1. Sr3Sc4O9 (space group R3): r²SCAN total magnetic moment per atom 0.0 μ_B/atom
2. α-NaSbS2: a fit to the RPA's screening (on r2SCAN's bands) inverse screening radius 1.18 Å⁻¹
3. MgFeH3 (space group Pm-3m): r²SCAN total magnetic moment per atom 0.2 μ_B/atom
4. LaGa6 (space group P4/mmm): r²SCAN mass per unit volume 6.51 g/cc, energy above the lowest-energy combination of other phases 14 meV per atom, cohesion energy 3.40 eV/atom, density of states at the Fermi level 0.18 per eV per atom
5. NiMnO3 (space group R3c): r2SCAN+U B_0 213 GPa
6. (010)-oriented CrVO2(OH)2 surface (space group P21/c): r2SCAN+rVV10 specific surface energy 1.6 J/m^2
7. ordered Ge0.5Si0.5As (space group P63mc): r2SCAN+rVV10 volume 23 Å³/atom
8. CdZnTeS (space group Cc): Boltzmann equation in r2SCAN wave-like tunneling fraction of the lattice thermal conductivity at 300 K from the Boltzmann transport equation with r2SCAN 1.09 %, anisotropy factor κ_lat(max)/κ_lat(min) at T = 300 K from the BTE with the r2SCAN meta-GGA 1.10, lowest principal lattice thermal conductivity at 300 K from the phonon Boltzmann equation with r2SCAN force constants 5.91 W/(m·K), r2SCAN Boltzmann-equation mean phonon linewidth relative to frequency at 300 K 1.11 %, r2SCAN direction-averaged lattice thermal conductivity κ_L at 300 K 6.2 W/(m·K)
9. Ag4ZnP12 (space group P21): r²SCAN elastic shear modulus 30 GPa, Young's modulus E 79 GPa
10. KTaWSi4N8 (space group Pmm2): r²SCAN total magnetic moment per atom 0.0 μ_B/atom
11. Na3Ti4O8 (space group R-3m), (0001) surface: r²SCAN E_vac − E_F 2.6 eV
12. Ta4C3SCl (space group R3m): r2SCAN with spin-orbit coupling average spin splitting at the Fermi level (r2SCAN) 110 meV
13. Pd3Pb2Sb (space group P63/mmc): GGA-PBEsol mass per unit volume 11.29 g/cc, energy above the lowest-energy combination of other phases 22 meV per atom, density of states at the Fermi level 0.58 per eV per atom
14. Al3NbO6 (space group P63/mmc): r2SCAN+rVV10 with independent particles and HSE06's gap, at 589 nm double refraction at 589 nm (if that is longer than the direct-gap wavelength) 0.787, sub-direct-gap refractive index n(589 nm) 2.46
15. Lu2PdSi3 (space group Pmma): r²SCAN elastic shear modulus 68 GPa, Young's modulus E 170 GPa
16. MnSiN2 (space group Pca21): HSE computed band-gap energy 3.7 eV [experiment: MnSiN2 (Pna21): band gap = 3.5 eV (powder, diffuse reflectance)]
17. NaAlSn5 (space group P1), temperature: 300: r2SCAN+rVV10 c-axis κ_lat at 300 K from first-principles Boltzmann transport (r²SCAN) 1.27 W/(m·K)
18. Li2ScAg11B4 (space group P-3m1): r²SCAN B_0 86 GPa
19. CsAgSiTe3 (space group P2221): r²SCAN volume 35 Å³/atom
20. NbC7 (space group P-43m): r²SCAN E_form 1.4 eV/atom
21. Mg2ScAsSe2 (space group P3m1): G0W0 from r2SCAN one-shot GW gap E_g to which the spectrum is adjusted 1.83 eV, bandgap calculated with G0W0 1.83 eV
22. Be3P2 (space group P-421m): r2SCAN+rVV10 volume 13 Å³/atom
23. VW4Mo4 (space group Fmmm), (111) surface: r²SCAN specific surface energy 3.4 J/m^2
24. CsGaSb4 (space group Pnma), temperature: 300: r2SCAN+rVV10 c-axis κ_lat at 300 K from first-principles Boltzmann transport (r²SCAN) 0.76 W/(m·K)
25. (310)-oriented Ta13Nb2 surface (space group P42/mnm): r²SCAN specific surface energy 2.7 J/m^2
26. TlNbSe3 (space group Cmc21): HSE computed band-gap energy 0.4 eV
27. AcCoC2 (space group P41): r2SCAN+rVV10 E_form -0.2 eV/atom
28. Na3Zr4Se7 (space group R3): r²SCAN E_form -1.4 eV/atom
29. ordered SnTe0.5S0.5 (space group Pmn21): HSE total magnetic moment per atom 0.0 μ_B/atom
30. Ca2InGa2GeSi2O12F (space group P21/m): G0W0 with spin-orbit coupling computed band-gap energy 6.3 eV
31. YScTe6 (space group Amm2): GGA-PBEsol total magnetic moment per atom 0.0 μ_B/atom
32. Pd4Au3Pb (space group P4/mmm): r2SCAN, intrinsic part, bands filled at 300 K spin Hall conductivity (r2SCAN) 286 ħ/e S/cm, r2SCAN spin Hall conductivity with spin polarization parallel to the spin current 91 ħ/e S/cm